Simulation summary

Al2CaSi2 (P-3m1) by r²SCAN → magnetic moment per atom 0.00 Bohr magnetons per atom
RbAlSi2Te6 (P1) by r2SCAN, of the electrons alone → n 2.642, birefringence Δn 0.063
Ti2SnC (titanium tin carbide) (R3m) by GGA-PBEsol → density 6.45 g/cc, DOS at EF 0.40 per eV per atom; vs measured: Ti2SnC (211 MAX phase, P63/mmc): density 6.36 g/cm³ (theoretical density from lattice parameters)
Al5NaGe (Amm2) by r2SCAN+rVV10 → density 2.91 g/cc, energy above the lowest-energy combination of other phases 113 meV per atom, cohesive energy of the solid 3.41 eV per atom, DOS at EF 0.29 per eV per atom
Cu2SrSi (R-3m) by r²SCAN → width of the transparency window above the lowest plasmon 0.00 eV, spectral width of the hyperbolic region 0.00 eV, C* 28, CIE 1976 lightness (L*) 81, a* value -5, CIE 1976 colour parameter b* 27
SnZr2B2 (P-6m2) by GGA-PBEsol → calculated bandgap 0.00 eV
sylvanite (AuAgTe4) by r2SCAN+rVV10 → spectral width of the hyperbolic region 0.00 eV, C* 5, CIE 1976 lightness (L*) 79, a* value -3, CIE 1976 colour parameter b* 4, α_sol (flat surface) 45 %
K3PO2S2 (Cmc21) by HSE → calculated bandgap 3.88 eV
Mn3Cl8 (P2) by r2SCAN+rVV10 → electron effective mass for density of states calculations 4.94 m_0, lightest principal electron mass 1.94 m_0, splitting between the lowest and next conduction bands at the conduction band minimum 0.43 eV, density of states effective mass of holes mdh 6.56 m_0, minimum eigenvalue of the hole effective-mass tensor 0.84 m_0, separation ΔE between the top valence band and the next lower band at the hole band edge 0.88 eV
RbY(SeO3)2 (Pnma) by r²SCAN → static dielectric constant ε0 7.9
Ca2WH7 (Imm2) by the learned potential PET-MAD, at its own relaxed structure and not DFT's → MLIP-relaxed volume 10.99 Å³/atom, formation energy from a machine learning potential at its own optimized geometries -0.378 eV per atom, MLIP energy above competing phases (MLIP-relaxed structures) 28 meV per atom
NaCu5S3 (P6322) by a learned potential, quasi-harmonic to first order, on a structure that the potential relaxed and DFT didn't → orientationally averaged coefficient of linear thermal expansion α at 300 K from a machine-learned interatomic potential 28.4 ppm/K, Grüneisen parameter γ at 300 K (MLIP) 1.23, constant-volume temperature derivative of pressure at 300 K from a machine-learned force field 2.88 MPa/K, lattice thermal expansion coefficient (1/a)(da/dT) at 300 K with an ML potential 33.8 ppm/K, MLIP-predicted axial thermal expansion coefficient αb at 300 K 33.8 ppm/K, thermal expansion coefficient along the c axis at 300 K from a machine-learned potential 17.5 ppm/K
TlCaBr3 (thallium calcium bromide) (Cmcm) by r2SCAN+rVV10 → magnetic moment per atom 0.00 Bohr magnetons per atom
TaCaN2 (R-3m) by r2SCAN, for the best-conducting or the mean polarisation → threshold energy for interband transitions to give ε″ = 1 (most conductive or averaged polarisation) 0.61 eV, energy of the first plasmon for the polarisation of highest conductivity or averaged over polarisations 1.94 eV
Ta2Rb3NCl10 (I4/mmm) by r2SCAN+rVV10 → magnetic moment per atom 0.00 Bohr magnetons per atom
hexagonal potassium hexafluorosilicate (P6_3mc) by HSE → calculated bandgap 9.97 eV; vs measured: K2SiF6 (Fm-3m): optical gap 9.6 eV (powder, 7.3 K, exciton peak in synchrotron VUV luminescence excitation spectrum)
MgPdBe4 (F-43m) by r2SCAN+rVV10 → intraband plasma frequency maximised over crystal directions 2.02 eV
Tl2PtCl6 (thallium hexachloroplatinate) (Fm-3m) by r2SCAN+rVV10 → density 5.95 g/cc, energy above the lowest-energy combination of other phases -126 meV per atom, cohesive energy of the solid 3.12 eV per atom; vs measured: density 5.76 g/cm³ (290 K)
ordered Mg0.75Zn0.25O (I4/mmm), gap: HSE06, wavelength: 589, thickness: 500 by r2SCAN with independent particles and HSE06's gap, at long wavelengths → long-wavelength refractive index (IPA) 1.78, zero-frequency birefringence at the independent-particle level 0.013
Li2Ni3O5 (C2/m) by r2SCAN+U (remark: the magnetic order is undecided) → magnetic moment per atom 0.40 Bohr magnetons per atom
K2NaGaP2 (Ibam) by r2SCAN, of the electrons alone, at long wavelengths → birefringence Δn 0.360
In2SbTe (R-3m) by r²SCAN → α_sol (flat surface) 41 %, −ε′/ε″ (250 nm) 0.73, optical reflectance for 250 nm light 52 %, T_vis (daylight, 10 nm thick film) 11 %, reflectivity difference ΔR between polarisations at λ = 250 nm 2 points
InSb2S4Cl (P21/m) by r2SCAN+rVV10 → maximum eigenvalue of the hole effective-mass tensor 14.82 m_0, separation ΔE between the top valence band and the next lower band at the hole band edge 0.29 eV, minimum CB to CB+1 separation ΔE_min around the CBM 0.54 eV, minimum splitting between the top two valence bands near the VBM 0.23 eV, minimum in-plane me* 0.83 m_0, in-plane m*e,max/m*e,min 8.5
AlCu2LiP2 (P-3m1) by r²SCAN → formation energy from the elements -0.26 eV per atom